Calculated properties

With PET-OMAD-S (machine-learned potential), we obtain for orthorhombic tridymite (SiO$_2$) (C222$_1$) (under uniaxial strain of -4.5% in the [010] direction) a volume of 15.2 Å3/atom. Measurements on unstrained SiO2 (C2221) find a volume of 15.08 Å³/atom (diffraction).
With GGA-PBE, we obtain for InCoAgPd (P3m1) a volume of 16.6 Å3/atom.
Calculations on GaTlO$_2$ (Fd$\bar{3}$m) (at 5 GPa) with LDA yield a volume of 16.8 Å3/atom.
Calculations on WVN2 (P63/mmc) (+1.2% uniaxial strain along [11-20]) with MACE-MPA-0 (machine-learned potential) yield a volume of 9.4 Å3/atom.
Calculations on L21 Fe$_2$MnGe with SevenNet-0 (machine-learned potential) (remark: not the ground state) yield a volume of 11.6 Å3/atom.
Calculations on Zn$_2$AuHf$_3$ (P$\bar{3}$m1) with PET-MAD-S 1.6 (machine-learned potential) yield a volume of 18.3 Å3/atom.
With r²SCAN, we obtain for Al2PAs (P3m1) a volume of 21.7 Å3/atom.
With GGA-PBE, we obtain for Zn$_5$CdS$_6$ (P3m1) a volume of 21.1 Å3/atom.